PtS₂ (platinum sulfide) (P6₃mc) was studied in r2SCAN+rVV10, where its bulk modulus K equals 51 GPa.
Sc₄AuC₃ (scandium gold carbide) (P6₃/mmc) was studied in r2SCAN, where its bulk modulus K equals 121 GPa.
Bi1 Cs1 S4 Si1 (P2₁/c) was studied in r2SCAN+rVV10, where its bulk modulus K equals 21 GPa.
Within r2SCAN, N2 O1 Sr1 W1 (P1) is found to have a bulk modulus K of 151 GPa.
Within r2SCAN, AgGaO₂ (silver gallium oxide) (I-42d) is found to have a bulk modulus K of 114 GPa. Measurements on AgGaO2 (delafossite, R-3m) find a bulk modulus of 172 GPa (powder, high-pressure X-ray diffraction).
As2 Bi1 La4 Se1 (P2/m) was studied in r2SCAN+rVV10, where its bulk modulus K equals 67 GPa.
Within r2SCAN, As2 Hf1 O8 Sr1 (C2/m) is found to have a bulk modulus K of 58 GPa.
La₅S₇ (lanthanum sulfide) (C2/m) was studied in r2SCAN+rVV10, where its bulk modulus K equals 72 GPa.
Sc₅Bi₃N (scandium bismuth nitride) (P6₃/mcm) was studied in r2SCAN, where its bulk modulus K equals 71 GPa.
Zr₃NbO (zirconium niobium oxide) (Pm-3m) was studied in r2SCAN, where its bulk modulus K equals 150 GPa.
HgBiSb (P21/m) was studied in r2SCAN+rVV10, where its bulk modulus K equals 17 GPa.
the W-Ir-Zn compound W₄Ir₅Zn (P4/mmm) was studied in r2SCAN, where its bulk modulus K equals 319 GPa.